MgHg2CdS4 in P-4m2, No. 115 | DFT-r2SCAN | volume 25 Å³/atom
CuZnS2 in R3m, No. 160 | DFT-r2SCAN | volume 18 Å³/atom
Cs2ThB6O12 in R-3, No. 148 | r2SCAN+rVV10 | volume 14 Å³/atom
Ni3Cu4Al8 in Pm-3m, No. 221 | DFT-PBE | volume 13 Å³/atom
wurtzite copper(I) iodide | DFT-r2SCAN | volume 27 Å³/atom; vs measured: volume = 28.51 Å³/atom (diffraction)
LaRu2P2 in I4/mmm, No. 139 | DFT-r2SCAN | volume 18 Å³/atom
CaC2-type ytterbium dicarbide | r2SCAN+rVV10 | volume 14 Å³/atom
NiAs-type ScTe in P63/mmc | DFT-PBE | volume 26 Å³/atom
alpha-uranium oxytetrafluoride | r2SCAN+rVV10 | volume 16 Å³/atom; vs measured: volume = 15.56 Å³/atom (diffraction)
RbTlO2 in R-3m, No. 166 | DFT-r2SCAN | volume 17 Å³/atom
Li2SrCaH6 in Fm-3m, No. 225 | DFT-r2SCAN | volume 10 Å³/atom
CdAlBSe4 in I-4, No. 82 | r2SCAN+rVV10 | volume 22 Å³/atom
K2CdZnP2 in P-6m2, No. 187 | DFT-r2SCAN | volume 26 Å³/atom
Ag4IBr3 in Pm-3m | r2SCAN+rVV10 | volume 25 Å³/atom
Cs3Ir4Sn4 in I-43m | r2SCAN+rVV10 | volume 26 Å³/atom
RhPtGe2 in P21/c | DFT-r2SCAN | volume 16 Å³/atom
ScAuSi in P-6m2, No. 187 | DFT-PBE | volume 18 Å³/atom; vs measured: volume = 17.42 Å³/atom (diffraction)
zinc-blende ZnSe in F-43m | r2SCAN+rVV10 | volume 22 Å³/atom; vs measured: volume = 22.55 Å³/atom (diffraction)
rhombohedral perovskite BiAlO3 | DFT-r2SCAN | volume 11 Å³/atom
rock-salt CaO in Fm-3m | DFT-r2SCAN | volume 14 Å³/atom; vs measured: volume = 13.92 Å³/atom (300 K, diffraction)
Ba4RhPdAg2 in Pm, No. 6 | DFT-r2SCAN | volume 33 Å³/atom
Cs4GeO4 in P-1 | DFT-r2SCAN | volume 24 Å³/atom
SrMnO4(NO3) in R3m, No. 160 | r2SCAN+rVV10 | volume 17 Å³/atom
Ag3Te2S in Cmcm, No. 63 | r2SCAN+rVV10 | volume 26 Å³/atom
LiSrSF in P4/nmm | DFT-r2SCAN | volume 18 Å³/atom
LaAcAl2O6 in Fm-3m, No. 225 | DFT-r2SCAN | volume 11 Å³/atom
sulvanite-type copper tantalum selenide | DFT-r2SCAN | volume 23 Å³/atom
Ni7Ga7C in P-1, no spin | DFT-r2SCAN | volume 12 Å³/atom
Be3HCO3(OH) in Pm, No. 6 | DFT-r2SCAN | volume 8 Å³/atom
PbZr3Si4O16 in Cm, No. 8 | r2SCAN+rVV10 | volume 11 Å³/atom
Fe8Co15B6 in Fm-3m, No. 225 | DFT-r2SCAN | volume 10 Å³/atom
Cs3SbTe4 in P1, No. 1 | r2SCAN+rVV10 | volume 47 Å³/atom